At the HSE06@PBE level, HfSn3O8 (Pmmm) shows a calculated smallest direct gap of 3.385 eV.

At the PET-OMAD-S (machine-learned potential) level, FeTeS (P2_1/c) (+1% uniaxial deformation along [010]) shows a volume of 16.8 Å³/atom.

At the DFT (LDA) level, W2S3Se (P3m1) (remark: doubtful) shows a density of states within about 0.4 eV of the Fermi level of 0.377 states/eV per atom.

At the DFT-PBEsol level, SrCd3F8 (Pm-3m) shows a lowest optical phonon at the zone centre (negative if imaginary) of 50.61 cm⁻¹, a mean electronic relative permittivity of 2.706, a long-wavelength refractive index (mean over directions) of 1.645 and a birefringence (extraordinary less ordinary index) of 0.000.

According to PBE+D3(BJ), Zn3Mg2O5 (I-4m2) has a volume of 12.2 Å³/atom.

Measurements on Mg2La (Fd-3m) find a volume of 28.14 Å³/atom (diffraction). According to PET-OMAD-S (machine-learned potential), C15 Mg2La (Fd-3m) has a volume of 27.3 Å³/atom.

As measured, unstrained SiC (cubic, F-43m) has a smallest direct gap of 6.0 eV (300 K). According to GFN1-xTB (tight binding), 19H-SiC (P3m1) ((0001) in-plane biaxial strain of +2.4%, no out-of-plane cell relaxation) has a calculated smallest direct gap of 3.042 eV.

At the DFT-PBEsol level, InBAlN3 (P3m1) shows a calculated smallest direct gap of 0.922 eV.

According to DFT (r2SCAN), PdFe2Ru (P4/mmm) (at a pressure of 4 GPa) (remark: doubtful) has a density of states within about 0.4 eV of the Fermi level of 0.701 states/eV per atom and a largest spin moment on one atom of 3.384 μB.

At the PBE+D3(BJ) level, Sn5ZnO6 (P4mm) shows a volume of 17.3 Å³/atom.

At the HSE06@PBE level, Ga3AlP4 (P-4m2) shows a calculated smallest direct gap of 2.334 eV.

According to DFT-PBE, RuNiCu2 (Cm) (+2% biaxial strain in the (100) plane) has a longest distance from Ni to its first shell of neighbours of 2.672 Å and a strain normal to the (100) plane of -1.486 %.

According to SCAN, HgSiSb2 (R3m) (on the lattice of PbSiSb2) has a density of states within about 0.2 eV of the Fermi level of 0.749 states/eV per atom and a mean Fermi velocity of 3.898 10⁵ m/s.

According to PET-OMat-S (machine-learned potential), SnLi8O6 (P6_3cm) has a shear modulus (Hill average) of 41.89 GPa, a Young's modulus (Hill average) of 104.8 GPa, an elastic constant C11 of 121.5 GPa, an elastic constant C12 of 51.68 GPa, an elastic constant C13 of 41.43 GPa and an elastic constant C33 of 118.2 GPa.

Measurements on KAgO (I4/mmm) find a = 9.925, c = 5.458 Å. Measurements on KAgO (tetragonal, I-4) find a density of 4.04 g/cm³ (X-ray density). At the DFT-PBEsol level, KAgO (I4/mmm) shows a density of 4.172 g/cm³, a mean distance to the nearest neighbour of 2.245 Å, a lattice constant a of 9.760 Å, a lattice constant c of 5.447 Å and a mean distance from the K site to its 4 nearest neighbours of 2.700 Å.

According to PBE0, Ge2STe (Cm) (-1% biaxial strain parallel to (001)) has a calculated smallest direct gap of 1.636 eV.

According to MS2, TiAl3-type Ga3Ta (remark: doubtful) has a mean Fermi velocity of 3.795 10⁵ m/s.

At the BLYP level, ZrHf3O8 (P-4m2) (-0.8% biaxial strain parallel to (100)) (remark: doubtful) shows a hole mass (harmonic mean over directions) of 1.191 m_e.

At the DFT-PBE level, Al2MgCGe (P3m1) shows a volume of 15.7 Å³/atom.

According to PBE0@PBE, NbTaO5 (Cm) (sheared by +4.5% between the [100] and [010] axes) has a calculated band gap of 4.75 eV.

At the MACE-MPA-0 (machine-learned potential) level, Pd6GeSi2 (P-6) shows a lowest optical phonon at the zone centre (negative if imaginary) of 55.47 cm⁻¹.

Experimentally, CdZn3O4 (alloy, P63mc) has a band gap of 2.46 eV (film, near-band-edge luminescence). According to mBJ, CdZn3O4 (P-43m) has a calculated smallest direct gap of 2.073 eV.

At the DFT-PBE level, Ge3Sn3N8 (P-6) (+1.2% biaxial strain parallel to (0001)) shows a lattice constant a of 8.614 Å, a lattice constant c of 3.266 Å, a density of 5.429 g/cm³, a mean distance to the nearest neighbour of 1.921 Å, a shortest distance from Ge to its first shell of neighbours of 1.860 Å and a longest distance from Ge to its first shell of neighbours of 1.912 Å.

At the DFT (LDA) level, IrPd3Si4 (Pm) shows a volume of 14.1 Å³/atom.